DFT results

rhombohedral GdOH (R-3m) / DFT-PBEsol / hole mass (harmonic mean over directions): 0.794 m_e
WNi2 (I4/mmm) / PET-OMat-S (machine-learned potential) (remark: doubtful: the cell is unstable against strain in DFT) / elastic constant C11: 225.6 GPa / elastic constant C12: 304.9 GPa / elastic constant C13: 191.2 GPa / elastic constant C33: 414.7 GPa / elastic constant C44: 119.3 GPa
rhombohedral InSr (R-3m), input structure in space group R-3m / HSE12s / bulk modulus: 22 GPa
tetragonal NbSrNO₂ (P4mm) / PBEsol+DMFT / calculated band gap: 2.2 eV; vs experiment: NbSrNO2 (perovskite, I4/mcm): band gap 1.8 eV (powder, UV-vis diffuse reflectance spectroscopy)